Computed values

In experiments on C10H14MgN4O8 (P-1) at ambient pressure, the volume is 9.69 Å³/atom (293 K, diffraction). r²SCAN+D3(BJ) predicts that C10H14MgN4O8 (space group P-1) (at 2 GPa) has a V/N of 8.3 A^3/atom. PET-OMat-S (machine-learned potential) gives Fe$_2$MoTiAs$_4$ (space group Pm, #6) a Voigt–Reuss–Hill shear modulus of 62.06 GPa, a polycrystalline Young's modulus (Hill) of 158.7 GPa, a Poisson's ratio (Voigt–Reuss–Hill average) of 0.278, an isotropic aggregate V$_P$ of 5.236 km/s, a speed of sound (shear waves, polycrystal) of 2.902 km/s and a Debye temperature from elastic constants of 384.9 K. r²SCAN predicts that Al$_4$CuNi$_2$ (space group I4/mmm, #139) (remark: doubtful) has a Voigt–Reuss–Hill shear modulus of 67.84 GPa, a polycrystalline Young's modulus (Hill) of 172.1 GPa, an elastic stiffness c11 of 213.2 GPa, an elastic stiffness c12 of 65.20 GPa, an elastic stiffness c33 of 202.4 GPa and a Poisson's ratio (Voigt–Reuss–Hill average) of 0.268. RS-DDH predicts that C$_{18}$H$_{16}$Se$_2$ (space group P2$_1$/c, #14) has a theoretical minimum direct energy gap of 4.507 eV. SevenNet-0 (machine-learned potential) predicts that Ir$_3$FeHf$_4$ (space group I4/mmm, #139) has an elastic stiffness c11 of 181.5 GPa, an elastic stiffness c12 of 131.4 GPa, an elastic stiffness c13 of 172.6 GPa, an elastic stiffness c33 of 180.1 GPa and an elastic stiffness c44 of 15.98 GPa. r²SCAN predicts that Rb2KNbO4 (space group I-42m) has a Voigt–Reuss–Hill shear modulus of 7.89 GPa, a polycrystalline Young's modulus (Hill) of 21.90 GPa, an elastic stiffness c11 of 39.11 GPa, an elastic stiffness c12 of 26.32 GPa and an elastic stiffness c13 of 28.75 GPa. HSE predicts that NbAg$_2$CuS$_3$Te (space group Cc, #9) has a V/N of 26.9 A^3/atom. MACE-MPA-0+D3(BJ) (machine-learned potential) gives LiNCO (space group Cmcm, #63) (remark: doubtful: it relaxed to a cell whose proportions differ from the given one's by over 8%) a V/N of 11.9 A^3/atom.